Q: What does RPBE give for RhCo4Ag in P-6, #174 ((10-10) in-plane biaxial strain of +4.5%)?
A: The magnetic moment is 1.36 Bohr magnetons per atom.

Q: What does DFT (r2SCAN) give for MgCo6Ge6 in P6/mmm, #191 (+1.2% uniaxial strain parallel to [11-20])?
A: The calculated electronic band gap is 0.00 eV.

Q: What does DFT (r2SCAN) give for InGa2AlAs4 in P-4m2, #115 (-3.6% uniaxial strain parallel to [100])?
A: The calculated min. direct gap is 0.725 eV.

Task: estimate the DFT (r2SCAN) result for Sn4C3Ge in P3m1, #156.
Answer: calculated electronic band gap 0.00 eV

Q: What does DFT (r2SCAN) give for GeSi3C6 in Cm (+1.2% biaxial strain in the (010) plane)?
A: The lattice parameter a is 16.56 Å, the lattice parameter b is 2.758 Å, the length of lattice vector c is 4.467 Å, the crystallographic density D_x is 3.840 g cm⁻³, the mean nearest-neighbor separation is 1.730 Å and the shortest bond length from C to its first coordination sphere is 1.554 Å.

Q: What does DFT (PBE) give for WMo7 in P2/m?
A: The N(E) within ~0.2 eV of E_F is 0.619 states/eV per atom.

Task: estimate the DFT (PBEsol) result for MgZn4S4Se in R3m, #160.
Answer: V/N 20.7 Å^3/atom

Q: What does hybrid DFT (HSE06) give for LiAsF6 in R-3, #148?
A: The calculated electronic band gap is 7.56 eV.

Task: estimate the SevenNet-0 (machine-learned potential) result for LiBiO3 in R-3c, #167.
Answer: formation enthalpy -1.22 eV per atom

Q: What does DFT (PBEsol) give for ZrTi2N3 in P-3m1, #164 ((0001) in-plane biaxial strain of +3%)?
A: The lattice parameter a is 3.155 Å, the length of lattice vector c is 7.321 Å, the crystallographic density D_x is 6.026 g cm⁻³, the mean nearest-neighbor separation is 2.177 Å, the shortest bond length from Zr to its first coordination sphere is 2.251 Å and the distance from Zr to its farthest first-shell neighbor is 2.251 Å.

Q: What does MACE-MPA-0+D3(BJ) (machine-learned potential) give for Cs3ZnCl5 in I4/mcm, #140 (-3% uniaxial strain parallel to [110])?
A: The V/N is 34.1 Å^3/atom.
Experiment gives unstrained Cs3ZnCl5 (I4/mcm) a volume of 34.39 Å³/atom (292 K, diffraction).

Q: What does PET-OMat-S (machine-learned potential) give for TaSi5C5Sn in P3, #143?
A: The bulk modulus B is 167 GPa.

Task: estimate the MACE-MPA-0 (machine-learned potential) result for Ta5Cr5N12 in P321, #150.
Answer: elastic stiffness c44 34.01 GPa, Poisson's ratio ν_H in the Hill approximation 0.328, longitudinal wave velocity of the polycrystalline aggregate 5.132 km s⁻¹, polycrystalline shear wave velocity 2.594 km s⁻¹ and θ_D^el 400.6 K

Task: estimate the MACE-MPA-0 (machine-learned potential) result for YSc4In3N8 in Pm, #6.
Answer: lowest optical phonon frequency at Γ (imaginary shown as negative) 90.30 cm^-1

Q: What does HSE06@PBE give for SiC2 in P-3m1, #164?
A: The calculated min. direct gap is 3.089 eV.

Q: What does DFT (PBE) give for WTi3CN3 in P3m1, #156 (+1.5% uniaxial strain parallel to [11-20])?
A: The V/N is 10.3 Å^3/atom.